- AgAuSb (P4/nmm): r²SCAN near-Fermi-level density of states (DOS, window half-width ≈ 0.4 eV) 0.344 states/eV per atom
- LiInIr4O8 (F-43m, #216): GGA-PBEsol near-Fermi-level density of states (DOS, window half-width ≈ 0.4 eV) 0.324 states/eV per atom
- HfGeSi4N8 (Pm, #6): GFN1-xTB (tight binding) lowest zone-center optical phonon frequency (negative if imaginary) 53.20 1/cm
- GeF2 (Pnma), -1.5% biaxial strain in the (010) plane: PBE0@PBE theoretical minimum direct band gap 6.360 eV
- InSbSe3 (R3m, #160): r²SCAN directionally averaged hole effective mass (harmonic mean) 0.410 m0
- AgBiSbI (R3m, #160): PBE+D3(BJ) B0 36 GPa
- Pb4C3Ge (P-4m2, #115), +1.5% biaxial strain in the (001) plane: PET-OMAD-S (machine-learned potential) atomic volume 21.5 Å3/atom
- rock-salt LiF, -0.5% biaxial strain in the (001) plane: GGA-PBE strain energy per atom 0.189 meV per atom, ⟨σ∥⟩ (tension positive) -0.571 GPa
- HfSe2 (P42/nmc): GGA-PBEsol (remark: doubtful: the gap is so narrow that the bands may be crossed or inverted) theoretical minimum direct band gap 0.153 eV; vs experimental value: HfSe2 (1T, P-3m1): smallest direct gap = 2.02 eV (reflectivity)
- NbWC (P4/nmm, #129): GGA-PBEsol atomic volume 12.9 Å3/atom
- NaLiVNbS6 (R3, #146): MACE-MPA-0 (machine-learned potential) B0 24 GPa
- MoCrC2Se2 (P2/m, #10): PET-OMat-S (machine-learned potential) lowest zone-center optical phonon frequency (negative if imaginary) -351.7 1/cm
- MgZn5S6 (Cm, #8), at 2 GPa: GGA-PBE atomic volume 20.1 Å3/atom
- LuPb2NbO6 (P4/mmm, #123): AM05 (remark: doubtful: it includes the strain energy of another functional's geometry) enthalpy of formation -2.30 eV atom⁻¹
- PbAs (P-6m2, #187): GGA-PBEsol near-Fermi-level density of states (DOS, window half-width ≈ 0.2 eV) 0.593 states/eV per atom, mean Fermi velocity ⟨vF⟩ 9.359 10⁵ m/s
- ordered Ge0.75Si0.25 (Cm, #8): Tersoff (force field) atomic volume 21.9 Å3/atom
- kalininite (ZnCr2S4), -1.5% uniaxial strain along [001], other dimensions held: PBE0 maximum spin magnetic moment on a single atom 2.819 μ_B
- ordered Ge0.875Si0.125C (P3m1, #156), +0.8% biaxial strain in the (0001) plane: GFN1-xTB (tight binding) atomic volume 13.4 Å3/atom
- PtS2, free-standing 2D crystal: rev-vdW-DF2 valence band maximum below the vacuum level 6.26 eV
- Ag3NbS4 (P-43m): AM05+U lowest zone-center optical phonon frequency (negative if imaginary) 52.66 1/cm
- LiAlS2 (P3m1), -3% biaxial strain in the (0001) plane: GW (G0W0@PBE) theoretical minimum direct band gap 3.459 eV
- CdBe4Au3 (R3, #146): r²SCAN atomic volume 13.3 Å3/atom
- Ti4VN5 (R-3m), +2.25% biaxial strain in the (11-20) plane: GGA-PBEsol atomic volume 9.4 Å3/atom
- Sn3PbS2Se2, free-standing 2D crystal, +4.5% biaxial strain in its plane: GGA-PBEsol strain energy per atom 26.97 meV per atom, mean in-plane stress (σxx + σyy)/2 (negative in compression) 1.988 N/m
- rutile WO2 (P4_2/mnm, #136): RPBE atomic volume 11.4 Å3/atom; vs experimental value: WO2 (P21/c): volume = 11.09 Å³/atom (diffraction)
- ScPbPI2 (P-6m2): r2SCAN+rVV10 directionally averaged hole effective mass (harmonic mean) 1.080 m0
- orthorhombic ZnSiN2, +2.4% biaxial strain in the (010) plane: r²SCAN a-axis length 5.363 angstrom, cell length b 6.163 angstrom, c 5.146 angstrom, ρ_calc 4.744 g cm⁻³, mean NN distance 1.823 angstrom, distance from silicon to the closest atom in its first coordination shell 1.746 angstrom; vs experimental value: ZnSiN2 (Pna21): a = 5.246, b = 6.28, c = 5.022 Å (powder XRD, on the paper's own axes)
- Cs2PbSnBr6 (P4/mmm, #123), +2.4% uniaxial strain along [100]: GGA-PBE theoretical minimum direct band gap 1.032 eV
- In2AlPAs2 (I-4m2): PET-MAD-S 1.6 (machine-learned potential) enthalpy of formation -0.45 eV atom⁻¹
- HfZrMoN3 (P3m1, #156): optB88-vdW theoretical band-gap energy 0.00 eV
- Pb2LaNbO6 (C2/m, #12), +1% biaxial strain in the (010) plane, other dimensions held: GGA-PBE mean NN distance 2.150 angstrom, distance from lead to the closest atom in its first coordination shell 2.474 angstrom, longest Pb bond length in the first coordination shell 2.571 angstrom
- YVAs2 (P4/mmm, #123), -3% biaxial strain in the (001) plane: DFT-LDA magnetic moment 0.00 Bohr magnetons per atom